Within r²SCAN, orthorhombic AlHMn₂O₆ in Pmn2₁ is found to have a shear modulus of 145 GPa and an E-modulus of 356 GPa.
Mn2Si in Fm-3m was studied in r²SCAN, where its shear modulus equals 47 GPa and its E-modulus equals 116 GPa.
B2 thorium monoantimonide was studied in r²SCAN, where its shear modulus equals 40 GPa and its E-modulus equals 102 GPa.
Within r²SCAN, VCrCo2Si2 in Pmc21 is found to have a shear modulus of 126 GPa and an E-modulus of 305 GPa.
monoclinic C₂Mn₅ in C2/c was studied in r²SCAN, where its shear modulus equals 80 GPa and its E-modulus equals 201 GPa.
Within r2SCAN+U+rVV10, trigonal CrCu₃Fe₃O₁₅Sc₅ in P31m is found to have a shear modulus of 51 GPa and an E-modulus of 138 GPa.
rhombohedral SbSn₂ in R3̄m was studied in r2SCAN+rVV10, where its shear modulus equals 23 GPa and its E-modulus equals 57 GPa.
Within PBEsol, tetragonal Al₁₂TaV₃ in P4₂/mnm is found to have a shear modulus of 105.4 GPa and an E-modulus of 249 GPa.
orthorhombic B₂BeO₄ in Pna2₁ was studied in r²SCAN, where its shear modulus equals 168 GPa and its E-modulus equals 397 GPa.
cubic AuGaPdSc in F4̄3m was studied in revTPSS, where its shear modulus equals 18 GPa and its E-modulus equals 52 GPa.
tetragonal KN₁₂Sr₅Ti₄V₂ in P4mm was studied in r²SCAN, where its shear modulus equals 56 GPa and its E-modulus equals 146 GPa.
Within r²SCAN, trigonal IrO₆Sc₂ in P321 is found to have a shear modulus of 69 GPa and an E-modulus of 182 GPa.
Within r²SCAN, tetragonal BaN₄OThZr₂ in P4/mmm is found to have a shear modulus of 82 GPa and an E-modulus of 211 GPa.
Within r²SCAN, Hf2Zr2Mo3Mn5 in R-3m is found to have a shear modulus of 75 GPa and an E-modulus of 187 GPa.
Experiment gives Bi (R-3m) a shear modulus of 12 GPa. Experiment gives Bi (rhombohedral, R-3m) a Young's modulus of 32 GPa. Within PBEsol, Bi in I4/mcm is found to have a shear modulus of 14 GPa and an E-modulus of 40 GPa.
Within PBEsol, cubic AlCMn₃ in Pm3̄m is found to have a shear modulus of 148 GPa and an E-modulus of 369 GPa.
Within r2SCAN+U, CaMn2F6 in P-3m1 is found to have a shear modulus of 38 GPa and an E-modulus of 101 GPa.
Within r²SCAN, B2 ReTi is found to have a shear modulus of 79 GPa and an E-modulus of 214 GPa.
Within r²SCAN, cubic Co₃Ru₄Ta in Im3̄m is found to have a shear modulus of 101 GPa and an E-modulus of 264 GPa.
Within r²SCAN, monoclinic N₂₇Sc₁₀Ti₁₃ in C2/m is found to have a shear modulus of 132 GPa and an E-modulus of 322 GPa.
orthorhombic O₆Tc₂Ti in Pbcn (spin polarization neglected) was studied in r2SCAN+U, where its shear modulus equals 116 GPa and its E-modulus equals 301 GPa.
Within r²SCAN, FeNiIr2 in I-4m2 is found to have a shear modulus of 121 GPa and an E-modulus of 317 GPa.
Within r²SCAN, tetragonal AsCa₄S₄Sc in P4/nmm is found to have a shear modulus of 47 GPa and an E-modulus of 113 GPa.
Within PBEsol, hexagonal B₄S₃Ti₅ in P6̄m2 is found to have a shear modulus of 172 GPa and an E-modulus of 403 GPa.
hexagonal MoP₂Tc in P6̄m2 was studied in r²SCAN, where its shear modulus equals 111 GPa and its E-modulus equals 287 GPa.
As measured, TaV2 (Fd-3m) has a shear modulus of 47.8 GPa (10 K, resonant ultrasound spectroscopy). As measured, TaV2 (alloy, Im-3m) has a Young's modulus of 143.8 GPa (295 K, resonant ultrasound spectroscopy). C15 Laves phase TaV₂ was studied in r²SCAN, where its shear modulus equals 32 GPa and its E-modulus equals 91 GPa.
tetragonal MnNi₂V₅ in P4̄m2 was studied in r²SCAN, where its shear modulus equals 106 GPa and its E-modulus equals 267 GPa.
Within r²SCAN, monoclinic LaO₆SbSr₂ in P2₁/c is found to have a shear modulus of 59 GPa and an E-modulus of 153 GPa.
orthorhombic K₂O₆RuTa in Cmmm was studied in r²SCAN, where its shear modulus equals 127 GPa and its E-modulus equals 314 GPa.
Chevrel-phase Mo₃S₄ was studied in r²SCAN, where its shear modulus equals 28 GPa and its E-modulus equals 75 GPa.
monoclinic Co₂NaS₄ in P2/m was studied in r²SCAN, where its shear modulus equals 20 GPa and its E-modulus equals 54 GPa.
rhombohedral Ag₂Ba₄Bi₂PbSe₂Te₄ in R3̄m was studied in r2SCAN+rVV10, where its shear modulus equals 13 GPa and its E-modulus equals 36 GPa.